First-principles data

Q: What does DFT (r2SCAN) give for ordered Cd0.1Zn0.9 (P-6m2)?
A: The rigidity modulus is 28 GPa and the tensile modulus is 73 GPa.

Q: What does DFT (r2SCAN) give for La2GdAu3In3 (Amm2)?
A: The rigidity modulus is 32 GPa and the tensile modulus is 86 GPa.

Q: What does DFT (r2SCAN) give for La4LuS4Cl (R-3m) (nonmagnetic calculation)?
A: The rigidity modulus is 39 GPa and the tensile modulus is 100 GPa.

Task: estimate the r2SCAN+rVV10 result for CsYTe4 (P4/nbm).
Answer: rigidity modulus 18 GPa and tensile modulus 46 GPa

Task: estimate the DFT (r2SCAN) result for Ag2AuTl2In4 (I4/mmm).
Answer: rigidity modulus 15 GPa and tensile modulus 40 GPa

Q: What does DFT (r2SCAN) give for LiNbB4 (P6/mmm)?
A: The rigidity modulus is 121 GPa and the tensile modulus is 287 GPa.

Task: estimate the DFT (r2SCAN) result for V4Ru3Ge (Im-3m).
Answer: rigidity modulus 91 GPa and tensile modulus 239 GPa

Experiment gives NaF (Fm-3m) a shear modulus of 31.4 GPa (298 K, ultrasonic pulse superposition) and a Young's modulus of 76 GPa.
Q: What does DFT (r2SCAN) give for rock-salt NaF?
A: The rigidity modulus is 35.5 GPa and the tensile modulus is 88 GPa.

Q: What does DFT (r2SCAN) give for LaIrIn (Pnma)?
A: The rigidity modulus is 25 GPa and the tensile modulus is 70 GPa.

Task: estimate the DFT (r2SCAN) result for BaZnGe (P63/mmc).
Answer: rigidity modulus 33 GPa and tensile modulus 80 GPa

Q: What does r2SCAN+rVV10 give for K4Li3As7Te7O42 (P312)?
A: The rigidity modulus is 40 GPa and the tensile modulus is 102 GPa.

Task: estimate the DFT (r2SCAN) result for CeFeCoP2 (I-4m2).
Answer: rigidity modulus 91.1 GPa and tensile modulus 217 GPa

Task: estimate the DFT-PBE result for ZrCo2Si4 (Cmcm).
Answer: rigidity modulus 58 GPa and tensile modulus 156 GPa

Q: What does DFT (r2SCAN) give for BaAgSn (P63/mmc) (no spin)?
A: The rigidity modulus is 15 GPa and the tensile modulus is 40 GPa.

Q: What does DFT (r2SCAN) give for LaI (P63/mmc)?
A: The rigidity modulus is 32 GPa and the tensile modulus is 77 GPa.

Q: What does r2SCAN+rVV10 give for K2PtI6 (Fm-3m)?
A: The rigidity modulus is 7.2 GPa and the tensile modulus is 19 GPa.